| Compound | Symmetry | Case | Method | Computed bandgap [eV] | measured |
|---|---|---|---|---|---|
| ZrTa2WC4 | C2/m | - | HISS | 0.00 | - |
| cesium silver oxide CsAgO | I4/mmm | - | DFT-PBEsol | 1.43 | - |
| metallic lithium | Im-3m | - | DFT-HSE06 | 0.00 | band gap = 0 eV (bcc, a metal, no gap) |
| intermetallic CaCd | Pnma | - | DFT-PBEsol | 0.00 | - |
| Ni7Sn | P-6m2 | - | PBEsol+DMFT | 0.00 | - |
| zinc telluride | P6_422 | (11-20) biaxial strain, ε = -1.2% | M05 | 1.93 | unstrained ZnTe (cubic, F-43m): band gap = 2.26 eV (300 K) |
| lanthanum ruthenium indium boride LaRu2In2B | P4/mmm | - | LAK | 0.00 | - |
| Bi6S2Se4Te3 | C2/m | - | HSE06+D3 | 1.53 | - |
| Mg3Al2S6 | R3 | - | DFT-HSE06 | 4.13 | - |
| copper thallium aluminum selenide Cu2TlAlSe4 | Fmm2 | - | DFT-HSE06 | 0.40 | - |
| wurtzite-derived N3PZn2 | - | +2.4% strain along the [100] axis, no transverse cell relaxation | DFT-r2SCAN | 3.03 | unstrained N3PZn2 (Cmc21): band gap = 4.2 eV (powder, N K-edge X-ray emission and absorption spectroscopy) |
| calcium cadmium nitride Ca6Cd2N | Fm-3m | under biaxial strain of +1% in the (111) plane, other dimensions fixed | BEEF-vdW | 0.00 | - |